| crystal | space group | experiment | method | electron-phonon resistivity at 300 K [uOhm cm] |
|---|---|---|---|---|
| ordered Hf0.5Ti0.5Si2 | Amm2, #38 | - | PBEsol | 20.1 |
| Hf2Hg | I4/mmm, #139 | - | PBEsol | 54.2 |
| B11 ZrAg | P4/nmm, #129 | - | r2SCAN | 16.2 |
| Ta2AlC MAX phase | P6_3/mmc, #194 | resistivity = 23 μΩ cm (273 K) | PBEsol | 13.1 |
| ZrTa2Tc2Ru | Cmmm, #65 | - | r2SCAN | 5.4 |
| TiTc2Si6 | I4/mmm | - | r2SCAN | 56.1 |
| Ta2N3 | P-4m2, #115 | - | r2SCAN | 63.0 |
| Li3Al2 | R-3m, #166 | - | r2SCAN | 10.5 |
| TiV4B4P3 | P-6m2, #187 | - | r2SCAN | 19.4 |
| YNi3Be2 | P6/mmm, #191 | - | PBEsol | 11.7 |
| KCu2Si | R-3m, #166 | - | r2SCAN | 17.6 |
| Mg2PdPt | P4/mmm, #123 | - | PBEsol | 3.5 |
| HfCuGe | I4/mmm | - | PBEsol | 12.1 |
| YbRu2P2 | I4/mmm, #139 | - | PBEsol | 10.6 |
| TiAs | P63/mmc | - | r2SCAN | 36.6 |
| LiPd2H | I4/mmm, #139 | - | PBEsol | 4.3 |
| TiBeC | P6_3/mmc, #194 | - | r2SCAN | 10.3 |
| thorium monosulfide | P6_3/mmc, #194 | ThS (cubic, Fm-3m): resistivity = 20 μΩ cm (293 K) | r2SCAN | 29.1 |
| epsilon-titanium hydride | I4/mmm, #139 | TiH2 (Fm-3m): resistivity = 71 μΩ cm (polycrystal, 298 K, AC impedance at 10 Hz) | r2SCAN | 23.0 |
| LuAlC | Cmcm, #63 | - | r2SCAN | 18.8 |
| RbIrP | P4/nmm, #129 | - | r2SCAN | 25.8 |
| HfAl2 | Cmmm, #65 | - | r2SCAN | 14.9 |
| LuScMg3Cd3 | Pmm2, #25 | - | r2SCAN | 12.0 |
| MgNbNi2Sb2 | P-4m2, #115 | - | PBEsol | 46.4 |